DFT results

Within r2SCAN, NbW3Mo2 (Amm2) (+0.75% uniaxial strain along [010]) is found to have a calculated VBM–CBM gap of 0.0 eV.
ZnSiO$_{3}$ (C2/m) (at 6 GPa) was studied in PBE0@PBE, where its calculated VBM–CBM gap equals 5.3 eV.
Within HSE06@PBE, zinc-blende GaAs (F-43m) is found to have a calculated VBM–CBM gap of 0.9 eV. When it is measured, the band gap is 1.43 eV (bulk).
ZrRuSi$_{2}$ (Pmc2$_{1}$) was studied in PBE, where its calculated VBM–CBM gap equals 0.0 eV.
Sn2AsF (Pmn21) (at 1 GPa) was studied in GW (G0W0@PBEsol), where its calculated VBM–CBM gap equals 0.3 eV.
BaCaRu$_{2}$O$_{6}$ (P4/mmm) (at 10 GPa) was studied in r2SCAN, where its calculated VBM–CBM gap equals 0.0 eV.
HfZrS$_{2}$Se$_{2}$ (P-3m1) (+3% uniaxial strain along [1-100], other dimensions held) was studied in GW (G0W0@PBE), where its calculated VBM–CBM gap equals 1.0 eV.
SnSSe (R3m) was studied in vdW-DF-C09, where its calculated VBM–CBM gap equals 0.0 eV. As measured, SnSSe (alloy, P-3m1) has a band gap of 1.59 eV (nanostructure, diffuse reflectance).
Within LDA, cubic CdTe is found to have a calculated VBM–CBM gap of 0.6 eV. In experiments on it, the band gap is 1.5 eV (zinc blende).
Si$_{3}$NbC$_{4}$ (Cmmm) was studied in LDA, where its calculated VBM–CBM gap equals 0.0 eV.
YbScSb$_{4}$ (Amm2) was studied in LDA (VWN), where its calculated VBM–CBM gap equals 0.0 eV.
Within PBE+U, Ba$_{2}$ZrTiO$_{6}$ (P4/mmm) (at 8 GPa) is found to have a calculated VBM–CBM gap of 2.5 eV. Measurements on Ba2ZrTiO6 (alloy, Pm-3m) at ambient pressure find a band gap of 3.3 eV (diffuse reflectance).